When Hg at the Zn position in ZnBa2Sb2 [C2/c] (site fraction 1/6) is calculated with DFT-PBE (remark: doubtful: it includes the strain energy of another functional's geometry), the substitutional energy is -0.08 eV.
We ran DFT-PBEsol on W2Mo2Ge3Si5 [Amm2] and found that its average DOS within approximately ±0.4 eV of the Fermi level is 0.170 states/eV per atom.
When CaMgZn2Sn2Se8 [C2] is calculated with DFT-PBEsol, the ρ_calc is 4.538 g/cm^3, the mean NN distance is 2.509 Å, the cell length a is 8.265 Å, the b lattice parameter is 10.80 Å, the c is 8.728 Å and the lattice angle β of the conventional cell is 90.23 °.
We ran DFT-r2SCAN on the (001) surface of galena (PbS) [Fm-3m] (12.0 Å film) and found that its γ_surf is 0.20 J/m^2.
We ran DFT-PBEsol on Sc at the La position in NbLaBa2O6 [C2/m] (site fraction 1/4) and found that its cell length a is 10.41 Å, its b lattice parameter is 5.992 Å, its c is 6.040 Å, its mean dopant–neighbour distance over the 6 closest atoms is 2.157 Å and its change in average atomic volume is -2.522 %.
When Mo2SbS2 [P21/m] is calculated with MACE-MPA-0 (machine-learned potential), the volume is 19.3 Å³ per atom. When it is measured, the volume is 18.68 Å³/atom (diffraction).
When Sn2CoMnO6 [R3] is calculated with PET-OMat-S (machine-learned potential) (remark: not the ground state), the volume is 12.0 Å³ per atom.
We ran DFT-r2SCAN on TiGeSi(010) [P21/c] (7.3 Å thick film) (remark: doubtful: it includes the strain energy of another functional's geometry) and found that its γ_surf is 1.89 J/m^2.
We ran DFT-PBEsol on ZnMgSi2O6 [R3] and found that its cell length a is 4.754 Å and its c is 13.70 Å.
We ran MACE-MPA-0 (machine-learned potential) on Cs3BrI2 [Cmmm] and found that its softest optical mode frequency at q = 0 (negative if unstable) is 23.94 cm⁻¹.
When Lu at the Ca position in Zn4MgCaAs4 [P2/m] (site fraction 1/4) is calculated with DFT-r2SCAN, the substitutional energy is 0.86 eV.
When mercury indium sulfide thiospinel is calculated with PET-MAD-S 1.6 (machine-learned potential), the volume is 23.3 Å³ per atom. When it is measured, the volume is 22.57 Å³/atom (diffraction).
We ran MACE-MPA-0 (machine-learned potential) on In2Al2Sb3As [Cmm2] and found that its G_Hill is 21.36 GPa, its Young's modulus (Voigt–Reuss–Hill average) is 55.84 GPa, its mixing energy relative to In4Sb3As and Al4Sb3As in the P-43m structure is 7.245 meV/atom, its Voigt-Reuss-Hill Poisson ratio ν_VRH is 0.307, its Vickers hardness (empirical model) is 3.226 GPa and its polycrystalline longitudinal elastic wave velocity vl is 3.986 km s⁻¹.
When the (111) surface of PbF2 [Fm-3m] (6.9 Å film) is calculated with PET-MAD-S 1.6 (machine-learned potential), the γ_surf is 0.26 J/m^2.
When TiGe(0001) [P63/mmc] (12.7 Å thick film) is calculated with DFT-PBE, the work function Φ is 4.52 eV.
When Ta2Y3La3O14 [Pm] is calculated with SevenNet-0 (machine-learned potential), the volume is 14.4 Å³ per atom.